Simulation summary

- CdBe2S2Se (space group C222): LDA electron effective mass m* 0.31 m_0
- V3ZrS5Te3 (space group P3m1, No. 156), on the lattice of Hf3ZrS5Te3: r²SCAN net magnetic moment μ 0.29 Bohr magnetons per atom
- CaGeN (space group P4/nmm), +1% uniaxial strain along [001]: PBEsol calculated band gap Eg 0.00 eV
- AgCuAl6 (space group Cmmm, No. 65): PBEsol (remark: without LO-TO splitting) highest Γ-point phonon frequency 336 cm^-1
- LiAlI4 (space group I-4, No. 82): r²SCAN (remark: doubtful) c-axis lattice parameter 11.58 Å
- LaSeO3F (space group P-1, No. 2): PBEsol electron effective mass m* 2.73 m_0
- double perovskite Ba2ScTaO6 (space group Fm-3m): HSE06 (remark: without LO-TO splitting) highest Γ-point phonon frequency 826 cm^-1
- La3CoSn (space group Pm-3m, No. 221), +0.8% biaxial strain in the (111) plane: LDA volume 28.4 Å³/atom
- K2MgGeO4 (space group I-4, No. 82): r²SCAN+D3(BJ)-ATM total (electronic + ionic) dielectric constant 7.9
- HfTiZr2N (space group Pmmm): PET-MAD-S 1.6 (machine-learned potential) volume 17.4 Å³/atom
- AgAuIn2 (space group Amm2, No. 38): r²SCAN+SOC volume 21.0 Å³/atom
- SnGe12Si3 (space group P3m1): HSE06 calculated minimum direct energy gap 0.194 eV
- LaSnO (space group P4/nmm, No. 129): PBEsol (remark: doubtful) ρab (phonon-limited, 300 K) 26.08 μΩ-cm, λep 0.532
- Ti3Pt3Pb2Si (space group P3m1): PET-OMat-S (machine-learned potential) incompressibility 138 GPa
- Ca2SiTe4 (space group I-42m, No. 121): r²SCAN orientationally averaged effective hole mass (harmonic average) 1.383 m_0
- zinc-blende PbS: PET-OMAD-S (machine-learned potential) volume 34.8 Å³/atom [measured: PbS (Fm-3m): volume = 26.15 Å³/atom (diffraction)]